{"formula": "Ni2Co3Fe", "sg": "Amm2, no. 38", "xc": "EAM (force field)", "shear modulus (Hill average) [GPa]": 62.01, "Young's modulus (Hill average) [GPa]": 165.7, "Poisson's ratio (Hill average)": 0.336, "longitudinal speed of sound in a polycrystal [km/s]": 5.365, "transverse speed of sound in a polycrystal [km/s]": 2.667, "elastic Debye temperature [K]": 399.3}
{"formula": "NbLiO3", "sg": "P4mm, no. 99", "xc": "DFT (LDA)", "theoretical band gap [eV]": 1.93, "experimental value": "NbLiO3 (trigonal, R3c): band gap 4.0 eV"}
{"formula": "Pb5ZnSTe5", "sg": "P3m1", "case": "on the lattice of Hg5ZnSTe5", "xc": "r2SCAN+rVV10", "density of states within about 0.4 eV of the Fermi level [states/eV per atom]": 0.203}
{"formula": "Pt8Nb3Zr", "sg": "Immm, no. 71", "xc": "LAK", "remark": "doubtful: it includes the strain energy of another functional's geometry", "energy of formation [eV per atom]": -0.84}
{"formula": "MgLi2SiS2Te2", "sg": "C2, no. 5", "xc": "PET-OMat-S (machine-learned potential)", "remark": "without LO-TO splitting", "top optical phonon [cm⁻¹]": 483}
{"formula": "ZnCd3Se3Te", "sg": "Pmm2, no. 25", "xc": "DFT-PBEsol", "energy of formation [eV per atom]": -0.51}
{"formula": "PdTa4", "sg": "Fmmm, no. 69", "xc": "EAM (force field)", "remark": "doubtful: it relaxed to a cell whose proportions differ from the given one's by over 8%; without LO-TO splitting", "top optical phonon [cm⁻¹]": 166}
{"formula": "Al6C3N2", "sg": "R-3m, no. 166", "case": "-1% uniaxial strain parallel to [1-100]", "xc": "GAM", "volume [Å³ per atom]": 11.2, "experimental value": "unstrained Al6C3N2 (R-3m): volume 11.08 Å³/atom (diffraction)"}
{"formula": "Fe2NbZrP2", "sg": "Pmn21, no. 31", "case": "applied [001]–[010] shear of +3%", "xc": "DFT-PBEsol", "energy relative to the unstrained cell [meV/atom]": 5.569, "shear stress [GPa]": 4.547}
{"formula": "C6H11AuCl2S3", "sg": "P212121", "xc": "BEEF-vdW", "theoretical band gap [eV]": 3.41}
{"formula": "NbHfCGe", "sg": "P-3m1, no. 164", "case": "-1.2% isotropic strain within the (11-20) plane", "xc": "DFT-PBEsol", "theoretical band gap [eV]": 0.00}
{"formula": "NaCs2P", "sg": "P63/mmc, no. 194", "xc": "SevenNet-0 (machine-learned potential)", "lowest optical phonon at the zone centre (negative if imaginary) [cm⁻¹]": 39.09}